{"compound": "CdCr₂S₄ thiospinel", "method": "BEEF-vdW", "lattice constant a [Å]": 10.381, "observed": "a = 10.247 Å (cubic spinel, 300 K, X-ray diffraction)"}
{"compound": "Zn₂SiO₄", "space_group": "No. 148", "method": "vdW-DF2", "volume [Å³/atom]": 13, "observed": "volume = 12.52 Å³/atom (diffraction)"}
{"compound": "ZrIr", "space_group": "No. 221", "method": "revPBE", "energy of formation [eV/atom]": -0.8}
{"compound": "B2 CoAl", "method": "optB88-vdW", "elastic constant C33 [GPa]": 303, "elastic constant C44 [GPa]": 136, "elastic constant C66 [GPa]": 136}